Computed values

Calculations on ordered Hf0.75Ti0.25O2 (Pmm2, orthorhombic) with r2SCAN+D3(BJ) yield a calculated band-gap energy of 3.08 eV.
With HSE06+D3(BJ), we obtain for RbAu (Pm-3m, cubic) (with the lattice vectors of CsAu) a calculated band-gap energy of 0.50 eV.
Calculations on thiogallate-type CdAl2S4 (under biaxial strain of +1% in the (110) plane) with HSE06@PBE yield a calculated band-gap energy of 3.94 eV. Measurements on CdAl2S4 (I-4) find an optical gap of 3.94 eV (assuming a direct transition, at 85 K, from optical transmittance and reflectance, on a single crystal).
With HSE06@PBE, we obtain for CdZn3S2Se2 (P3m1, trigonal) (biaxially strained by -3.6% in the (0001) plane, cell otherwise fixed) a calculated band-gap energy of 1.60 eV.
Calculations on a sheet of W2Se3S with WC yield a calculated band-gap energy of 1.63 eV.
With PBE, we obtain for Co3PdB2 (Fmm2) (no spin) a calculated band-gap energy of 0.00 eV.
With optB88-vdW, we obtain for WCrTe4 (P-6m2, hexagonal) (remark: doubtful: the run may have ended in a false, metastable or unconverged electronic or spin state) a calculated band-gap energy of 0.00 eV.
With PBEsol, we obtain for ordered Hf0.75Zr0.25Se2 (C2/m, monoclinic) a calculated band-gap energy of 0.16 eV.
Calculations on GaP (R-3m, rhombohedral) with GW (G₀W₀@PBE) yield a calculated band-gap energy of 1.28 eV. In experiments on GaP (phase not stated), the band gap is 2.34 eV (77 K).
With PBE+D3, we obtain for CuCdS2 (C2/m, monoclinic) a calculated band-gap energy of 0.00 eV.
With PW91, we obtain for diamond-structure Pb a calculated band-gap energy of 0.00 eV. When Pb (phase not stated) is measured, the band gap is 0 eV (a metal, no gap).
Calculations on Ho2O2S (P-3m1) with PBE yield a calculated band-gap energy of 0.00 eV.
With r2SCAN, we obtain for ordered Ta0.5Nb0.5P (Cm, monoclinic) a calculated band-gap energy of 0.00 eV.
Calculations on SnGeSi4 (Imm2) (-1.5% biaxial strain in the (001) plane) with HSE06@PBE (remark: doubtful: the step to a band edge, which was taken from another method's bands, may not hold here) yield a calculated band-gap energy of 0.81 eV.
With revTPSS, we obtain for 413 MAX phase Ti4AlN3 (under biaxial strain of +1.6% in the (0001) plane) a calculated band-gap energy of 0.00 eV. In experiments on unstrained Ti4AlN3 (P63/mmc), the band gap is 0 eV (a metal, no gap).
Calculations on CuAu-I ordered In0.5Ga0.5As (P-4m2, tetragonal) (under an applied pressure of 6 GPa) with revTPSS yield a calculated band-gap energy of 0.45 eV. In experiments on In0.5Ga0.5As (alloy), the band gap is 0.8 eV (polycrystal, 100 K, direct, n = 5e16 to 2.5e18 cm-3, photoconductivity).
Calculations on ZrPtSe4 (P2/m) (+1.12% shear strain between [001] and [010]) with r2SCAN0 yield a calculated band-gap energy of 1.12 eV.
Calculations on In2Ga2Se3Te (Fmm2) (+1.8% shear strain between [010] and [001]) with PBEsol yield a calculated band-gap energy of 0.00 eV.
Calculations on hexagonal BaCl2 with HSE06@PBE yield a calculated band-gap energy of 5.85 eV.
With PBEsol, we obtain for MgZn2O3 (P63mc, hexagonal) a calculated band-gap energy of 1.29 eV. Measurements on MgZn2O3 (alloy, P63mc) find a band gap of 3.99 eV (film, optical transmission).
With PBE, we obtain for SnGe3S4 (Pm) (on the lattice of SnGe3Se4) a calculated band-gap energy of 1.33 eV. Experiment gives Ge0.75Sn0.25S (Pnma) a band gap of 1.4 eV (nanostructure, diffuse reflectance).
With LDA, we obtain for SnSiS2Se2 (P2/m, monoclinic) a calculated band-gap energy of 0.32 eV.
With GW (G₀W₀@LDA), we obtain for ordered In0.5Ga0.5P (P3m1, trigonal) a calculated band-gap energy of 1.28 eV. In the lab, In0.5Ga0.5P (alloy) shows a band gap of 1.99 eV (13 K, direct).
Calculations on Sn3SSeTe (I4mm, tetragonal) (under biaxial strain of -2% in the (100) plane) with LDA yield a calculated band-gap energy of 0.00 eV.
Calculations on MoPtSe4 (C2/m, monoclinic) with r2SCAN+rVV10 yield a calculated band-gap energy of 0.00 eV.
Calculations on HfSiC2 (P3m1) with HSE06@PBE yield a calculated band-gap energy of 1.34 eV.
With HSE06, we obtain for an atomically thin sheet of Zr2Pt2Te3Se5 (remark: doubtful: the step to a band edge, which was taken from another method's bands, may not hold here) a calculated band-gap energy of 0.43 eV.
With PBE, we obtain for ordered Cd0.4Zn0.6O (Imm2, orthorhombic) (remark: doubtful: the gap is so narrow that the bands may be crossed or inverted) a calculated band-gap energy of 0.10 eV. In experiments on Cd0.4Zn0.6O (alloy, wurtzite, P63mc), the optical gap is 2.95 eV (direct, electrodeposited polycrystalline film, optical transmission).
Calculations on InTe (P-6m2, hexagonal) with optB88-vdW (remark: doubtful: the gap is so narrow that the bands may be crossed or inverted) yield a calculated band-gap energy of 0.07 eV. Experiment gives InTe (I4/mcm) a band gap of 0.22 eV (polycrystal, optical absorption).
With HSE03, we obtain for ordered Si0.5Sn0.5 (Pmm2, orthorhombic) a calculated band-gap energy of 0.18 eV.
With PBE, we obtain for Ta2O5 (Cm, monoclinic) a calculated band-gap energy of 3.04 eV. Experiment gives Ta2O5 (phase not stated) a band gap of 4.0 eV.
With LDA, we obtain for ordered WS0.75Se1.25 (P3m1, trigonal) a calculated band-gap energy of 0.60 eV.